Simulation summary

DFT-r2SCAN run on neodymium oxide chloride (NdOCl) (No. 67) finished: largest on-site spin moment = 2.680 Bohr magnetons
DFT-r2SCAN run on Co3Cs2K2O5 (No. 2) finished: largest on-site spin moment = 2.530 Bohr magnetons
DFT-r2SCAN run on K2MnS2 (No. 72), on the lattice of Rb2MnS2 finished: largest on-site spin moment = 4.246 Bohr magnetons [measured: unstrained K2MnS2 (orthorhombic K2MnS2 type, Ibam): ordered moment 2.279 μB (single crystal, for Mn, 4 K, single-crystal neutron diffraction)]
DFT-PBE run on In11La5Ni6 (No. 65) finished: largest on-site spin moment = 0.000 Bohr magnetons
DFT-r2SCAN run on Rb3KCr2O5 (C2/c) finished: largest on-site spin moment = 2.620 Bohr magnetons
PBE+U run on Cs2CuF6Ni (No. 123) finished: largest on-site spin moment = 1.850 Bohr magnetons
DFT-PBE run on BiCsMn (No. 129), on the lattice of RbMnBi finished: largest on-site spin moment = 3.855 Bohr magnetons [measured: BiCsMn (P4/nmm): ordered moment 4.33 μB (for Mn, at 8.5 K, by neutron diffraction, on a powder)]
DFT-r2SCAN run on ordered Na0.25Li0.75MnO2 (No. 12) finished: largest on-site spin moment = 3.710 Bohr magnetons
DFT-r2SCAN run on F5KNi2 (No. 74) finished: largest on-site spin moment = 1.780 Bohr magnetons
AM05 run on Br6CrRb3 (No. 139), at 2 GPa finished: largest on-site spin moment = 2.827 Bohr magnetons
revPBE run on Bi2FeO6Sc (No. 146), +4.5% shear strain between [11-20] and [0001] (remark: not the ground state) finished: largest on-site spin moment = 3.957 Bohr magnetons
DFT-r2SCAN run on F7HfKMn (No. 63) finished: largest on-site spin moment = 4.650 Bohr magnetons
DFT (LDA) run on MnS2Zn (No. 160) (remark: not the ground state) finished: largest on-site spin moment = 4.102 Bohr magnetons
WC run on AlBi2FeO6 (No. 146), -3% uniaxial strain along [0001] (remark: not the ground state) finished: largest on-site spin moment = 3.711 Bohr magnetons, strain energy per atom = 4.915 meV per atom, σ_uniaxial (tensile > 0) = -4.574 GPa
DFT-r2SCAN run on InMnO3 (P63cm) finished: largest on-site spin moment = 3.680 Bohr magnetons [measured: ordered moment 3.25 μB (for Mn, at 1.5 K, by neutron diffraction, on a powder)]
PBE+U run on F2NiO3V (No. 63) finished: largest on-site spin moment = 1.870 Bohr magnetons
DFT-PBE run on GeLu3Mn2Pb2 (No. 63) finished: largest on-site spin moment = 3.160 Bohr magnetons
DFT-PBEsol run on cobalt difluoride (CoF2) (No. 136) finished: largest on-site spin moment = 2.607 Bohr magnetons [measured: ordered moment 2.57 μB (rutile, powder, for Co, neutron diffraction)]
DFT-PBE run on Fe2Co4InAl (R-3m), +3.6% biaxial strain in the (0001) plane finished: largest on-site spin moment = 2.801 Bohr magnetons, strain energy per atom = 33.26 meV per atom, average in-plane stress (tensile positive) = 11.20 GPa
rev-vdW-DF2 run on BiMnSe3 (No. 12) finished: largest on-site spin moment = 2.786 Bohr magnetons
DFT-PBE run on Ba2S6TiV (No. 164), +2% biaxial strain in the (0001) plane, other dimensions held finished: largest on-site spin moment = 0.188 Bohr magnetons, strain energy per atom = 5.559 meV per atom, average in-plane stress (tensile positive) = 1.957 GPa
DFT-PBEsol run on As2Br2MnV (No. 6), +4.5% shear strain between [010] and [001] finished: largest on-site spin moment = 2.962 Bohr magnetons, strain energy per atom = 3.944 meV per atom, shearing stress = 1.392 GPa
PBE+U run on BiFe2O6Sc (No. 146) finished: largest on-site spin moment = 4.124 Bohr magnetons
DFT-r2SCAN run on Ag2As2EuK (No. 164) finished: largest on-site spin moment = 6.320 Bohr magnetons
DFT-PBEsol run on Cl5Cs3Ni (No. 140) finished: largest on-site spin moment = 1.395 Bohr magnetons
vdW-DF run on F4KMnNa (No. 107) finished: largest on-site spin moment = 4.592 Bohr magnetons
DFT-r2SCAN run on Al7Bi4O18V (No. 3) finished: largest on-site spin moment = 1.830 Bohr magnetons
DFT-r2SCAN run on Al2CoGaO6 (No. 146) finished: largest on-site spin moment = 0.000 Bohr magnetons
DFT-PBEsol run on BiNaO6Ru2 (No. 99) (remark: doubtful) finished: largest on-site spin moment = 0.000 Bohr magnetons
DFT-PBE run on cadmium selenochromite spinel, -2% uniaxial strain along [111] finished: largest on-site spin moment = 2.995 Bohr magnetons, strain energy per atom = 2.464 meV per atom, σ_uniaxial (tensile > 0) = -1.682 GPa
PBE+U run on AuEuSn2 (No. 63) finished: largest on-site spin moment = 6.750 Bohr magnetons
PBE+U run on Ca2Cr2MgO7 (No. 36) finished: largest on-site spin moment = 2.130 Bohr magnetons